* NiSi2 in Fm-3m, -1% uniaxial strain along [001]: PET-OMAD-S (machine-learned potential) (remark: without LO-TO splitting) maximum zone-center phonon frequency (no LO-TO splitting) 329 cm⁻¹
* cubic ordered Zr0.75Hf0.25 in Pm-3m, no. 221: PET-OMat-S (machine-learned potential) (remark: without LO-TO splitting) maximum zone-center phonon frequency (no LO-TO splitting) 168 cm⁻¹
* Sn2GeSe6, nanosheet: GGA-PBE (remark: without LO-TO splitting) maximum zone-center phonon frequency (no LO-TO splitting) 265 cm⁻¹
* trigonal ordered W0.5Mo0.5S1.5Te0.5 in P3m1, no. 156, under biaxial strain of -3% in the (0001) plane: PBE+D3(BJ) (remark: without LO-TO splitting) maximum zone-center phonon frequency (no LO-TO splitting) 466 cm⁻¹
* tetragonal ordered In0.5Ga0.5Se in P4/mmm, no. 123, under biaxial strain of +4.5% in the (001) plane, other dimensions fixed: GGA-PBEsol (remark: without LO-TO splitting) maximum zone-center phonon frequency (no LO-TO splitting) 146 cm⁻¹
* orthorhombic ordered Hf0.25Zr0.25Ti0.5O2 in Cmm2, no. 35: PET-MAD-S 1.6 (machine-learned potential) (remark: without LO-TO splitting) maximum zone-center phonon frequency (no LO-TO splitting) 796 cm⁻¹
* orthorhombic ordered Zr0.5Ti0.5Si0.5Ge0.5 in Pmmm, no. 47: PET-MAD-S 1.6 (machine-learned potential) (remark: without LO-TO splitting) maximum zone-center phonon frequency (no LO-TO splitting) 362 cm⁻¹
* HfRuTiN3 in P3m1: MACE-MPA-0 (machine-learned potential) (remark: without LO-TO splitting) maximum zone-center phonon frequency (no LO-TO splitting) 397 cm⁻¹
* trigonal MgGeN2 in P3m1, no. 156, under biaxial strain of +2% in the (0001) plane: PET-OMAD-S (machine-learned potential) (remark: without LO-TO splitting) maximum zone-center phonon frequency (no LO-TO splitting) 791 cm⁻¹
* FeNi2 in I4/mmm: SevenNet-l3i5 (machine-learned potential) (remark: without LO-TO splitting) maximum zone-center phonon frequency (no LO-TO splitting) 301 cm⁻¹
* MgZnSe2 in P3m1, +1% uniaxial strain along [1-100]: GGA-PBE (remark: without LO-TO splitting) maximum zone-center phonon frequency (no LO-TO splitting) 281 cm⁻¹
* tetragonal NiSe in P42/mmc, no. 131, +3% strain along [001], no Poisson relaxation: PET-OMat-S (machine-learned potential) (remark: without LO-TO splitting) maximum zone-center phonon frequency (no LO-TO splitting) 282 cm⁻¹
* tetragonal YTaO4 in P-4m2, no. 115: LDA (remark: without LO-TO splitting) maximum zone-center phonon frequency (no LO-TO splitting) 682 cm⁻¹; vs experiment: YTaO4 (C2/c): highest zone-centre phonon = 825 cm⁻¹ (powder, Raman at room temperature)
* NiAs-type SnCu in P63/mmc, -0.5% uniaxial strain along [0001]: LDA (remark: without LO-TO splitting) maximum zone-center phonon frequency (no LO-TO splitting) 259 cm⁻¹
* epsilon-InSe, under biaxial strain of +2% in the (0001) plane: PET-OMAD-S+D3(BJ) (machine-learned potential) (remark: without LO-TO splitting) maximum zone-center phonon frequency (no LO-TO splitting) 220 cm⁻¹; vs experiment: unstrained InSe (P-6m2): highest zone-centre phonon = 226 cm⁻¹ (Raman scattering)
* TiS in P63/mmc, +1.5% biaxial strain in the (0001) plane: LDA (remark: without LO-TO splitting) maximum zone-center phonon frequency (no LO-TO splitting) 369 cm⁻¹